DFT results

Compound  Space group  Case  Functional  Average volume per atom [Å³ per atom]  lab value
K3YI6  R-3  -  DFT (PBEsol)  46.2  -
Ti₂MoPt  P4/mmm  -  DFT (PBEsol)  15.2  -
ZnPbAs₂  I4̄2d  at a pressure of 2 GPa  DFT (PBEsol)  25.4  -
Zn3S2Se  R3m  -  MACE-MPA-0 (machine-learned potential)  21.4  -
ZrCu₂Zn  Fm3̄m  -  rSCAN  14.6  volume 14.75 Å³/atom (diffraction)
orthorhombic lanthanum tantalate  -  biaxially strained by +1.5% in the (100) plane  SG4  13.8  unstrained LaTaO4 (Cmc21): volume 13.70 Å³/atom (diffraction)
Sn₂Si₃C₄Ge  R3m  at a pressure of 6 GPa  DFT (PBEsol)  13.8  -
CsAgPbF₆  P312  -  r2SCAN+rVV10  21.8  -
NaLiCdO₂  P3m1  biaxially strained by -3% in the (112̄0) plane  MACE-MPA-0 (machine-learned potential)  12.5  -
ZnInAl  P4/nmm  -  DFT (PBEsol)  18.8  -
AlB2-type zirconium diboride  -  -  DFT-LDA  9.9  volume 10.18 Å³/atom (diffraction)
TaNbCu₃Al₃  P4mm  biaxially strained by -3% in the (001) plane  DFT (PBEsol)  14.1  -
Ti₄AlSiN₂  P6̄m2  -  DFT (PBEsol)  12.4  -
CrRu2Sn  R-3m  -  r2SCAN meta-GGA  14.8  -
Zr5VC6  P-3m1  -  r2SCAN+rVV10  12.3  -
Ca₂Au₂AsP  C2/m  -  BEEF-vdW  22.6  -
antiperovskite Sr3SnO  Pm-3m  -0.8% uniaxial strain along [001]  optPBE-vdW  27.6  -
YTaAs  I4/mmm  biaxially strained by +1.5% in the (001) plane  r2SCAN+SOC  20.8  -
ordered Cd₀.₇₅Zn₀.₂₅S  I4̄2m  -  Stillinger-Weber (force field)  23.5  -
ordered Zr₀.₅Ti₀.₅Te₂  P2/m  [001] axis strained uniaxially by -3%  HSE06+D3(BJ)  25.6  -
SnSi₃CGe₃  R3m  -  DFT (PBEsol)  19.8  -
SnCd₃SSe₃  R3m  -  HSE06 hybrid DFT  23.3  -
TiSiO₄ (titanium orthosilicate)  I4̄m2  -  MS-PBEl  10.3  -
CoAl₅  P4/mmm  -  MACE-MPA-0 (machine-learned potential)  14.7  -
TiSi₃C₄  Amm2  biaxially strained by -2% in the (001) plane  mBEEF  10.7  -
MgHgO2  R-3m  +2% uniaxial strain along [1-100]  MACE-MPA-0 (machine-learned potential)  14.2  -
KNaLiVTe₄  I4̄  -  SCAN+rVV10  33.4  -
AuCuGa₂Te₂Se₂  C2  -  r2SCAN meta-GGA  25.8  -
GaAl3P3Sb  Cm  -2% uniaxial strain along [010]  r2SCAN meta-GGA  22.3  -
Ag₂InGaO₄  R3̄m  1:1 superlattice  PET-OMAD-S+D3(BJ) (machine-learned potential)  13.0  -
Zr₂SiGeO₈  I4̄m2  -  r2SCAN meta-GGA  11.4  -
WAs₂ (tungsten diarsenide)  C2/m  biaxially strained by +2.4% in the (010) plane  r2SCAN meta-GGA  17.5  -